PET-OMAD-S (machine-learned potential) run on rock salt TaC, (001)-plane biaxial strain: -0.8% finished: lowest optical phonon at the zone centre (negative if imaginary) = 549.5 cm⁻¹
GGA-PBEsol run on AlSc2N3 in I4/mmm, +3% [001] uniaxial strain finished: mean transverse strain = -0.690 %
SevenNet-0 (machine-learned potential) run on AuInAg2 in P4/mmm finished: elastic constant C44 = 8.76 GPa, Poisson's ratio (Hill average) = 0.448
GGA-PBEsol run on SnGe in P-3m1 finished: bulk modulus = 49 GPa
DFT-LDA run on InGaN2 in I-42d finished: mean electron effective mass = 0.08 m_e
GFN1-xTB (tight binding) run on zinc-blende BP in F-43m, -3% biaxial strain in the (111) plane finished: mean electron effective mass = 0.51 m_e; vs expt.: unstrained BP (zincblende, F-43m): electron mass 0.67 m_e (300 K)
WC run on rock salt BaSe finished: hole mass (harmonic mean over directions) = 0.456 m_e
r2SCAN+D3(BJ) run on SrAl4 in I4/mmm, on the lattice of SrGa4 finished: density of states within about 0.2 eV of the Fermi level = 0.238 states/eV per atom
SevenNet-l3i5 (machine-learned potential) run on 3C-Ag, (001)-plane biaxial strain: -1.5% finished: volume = 17.9 Å³/atom; vs expt.: unstrained Ag (Fm-3m): volume 16.87 Å³/atom (diffraction)
DFT-LDA run on MoP in P-6m2, at 4 GPa finished: density of states within about 0.2 eV of the Fermi level = 0.360 states/eV per atom, mean Fermi velocity = 6.650 10⁵ m/s
GGA-PBEsol run on MoTiN2 in Imm2, (001)-plane biaxial strain: -1.6% finished: shear modulus (Hill average) = 269.1 GPa, Young's modulus (Hill average) = 652.8 GPa, energy relative to the unstrained cell = 13.61 meV/atom, mean in-plane stress, positive in tension = -14.19 GPa, Poisson's ratio (Hill average) = 0.213, longitudinal speed of sound in a polycrystal = 9.835 km/s
GGA-PBEsol run on antifluorite Li2Se, 1.5 GPa finished: bulk modulus = 41 GPa